Q: What does a learned potential, on a structure that the potential relaxed and DFT didn't give for Rh6Bi4O19 (space group I23, cubic)?
A: The volume after relaxation with a machine-learning interatomic potential instead of DFT is 11.60 Å3/atom, the formation energy from a machine-learning potential on its own relaxed structure without DFT relaxation is -0.842 eV atom⁻¹ and the MLP-predicted formation energy with respect to competing phases for a structure relaxed by the MLP only, without DFT is 122 meV atom⁻¹.

Q: What does r2SCAN+rVV10 give for Pd8GeTe (space group P-4, tetragonal)?
A: The crystallographic density Dx is 10.89 g/cc, the energy above the convex hull of competing phases is 60 meV atom⁻¹, the atomization energy per atom is 4.46 eV atom⁻¹ and the density of states at the Fermi energy is 0.50 per eV per atom.

Task: estimate the r²SCAN result for LaSiAsO6 (space group P312, trigonal).
Answer: shear modulus 80 GPa and Young modulus 210 GPa

Q: What does r2SCAN+rVV10 give for In2SeS2 (space group Cm, monoclinic)?
A: The computed bandgap energy is 1.01 eV.

Task: estimate the r²SCAN result for the (120) surface of Sr3WN4 (space group Pmn21).
Answer: surface energy per unit area 0.76 J/m²

Task: estimate the HSE result for CdSnO3 (space group R3c).
Answer: computed direct band gap 2.47 eV and computed electronic band gap Eg with SOC included 2.46 eV
In the lab, CdSnO3 (Pnma) shows a band gap of 3.0 eV (powder) and an optical gap of 3.0 eV (at an unstated temperature).

Task: estimate the r2SCAN+rVV10 result for PaCsO3 (space group Pm-3m, cubic).
Answer: heat of formation -3.36 eV atom⁻¹

Task: estimate the r²SCAN result for TaB (space group I41/amd, tetragonal).
Answer: average volume per atom 11.2 Å3/atom
In experiments on TaB (Cmcm), the volume is 11.21 Å³/atom (diffraction).

Q: What does r2SCAN+rVV10 give for a (11-20) slab of MgSi4C4O (space group R3m, rhombohedral)?
A: The surface energy per unit area is 3.05 J/m².

Q: What does a learned potential, on slabs that it relaxed and DFT didn't give for spinel V2GaO4?
A: The area-weighted surface energy of the Wulff shape (MLIP-relaxed slabs, no DFT relaxation) is 1.48 J/m², the area fraction of the dominant facet family in the Wulff shape (MLIP-relaxed slabs, no DFT relaxation) is 71 %, the flatness of the Wulff construction from slabs optimized with a machine-learned interatomic potential and not with DFT is 1, the elongation of the Wulff construction from slabs optimized with a machine learning interatomic potential but not with DFT is 1 and the ECS sphericity from MLFF-relaxed slabs without DFT relaxation is 0.89.

Q: What does r2SCANh give for Ba24UMo7O48 (space group P-1)?
A: The heat of formation is -2.84 eV atom⁻¹.

Q: What does r²SCAN give for a (10-10) slab of NbC (space group P63/mmc, hexagonal) (remark: on (10−10), O next to Nb, H to C and Nb)?
A: The Ea(H2O* dissociation, r2SCAN) is 0.41 eV and the r2SCAN transition-state energy for H2O dissociation is -0.38 eV.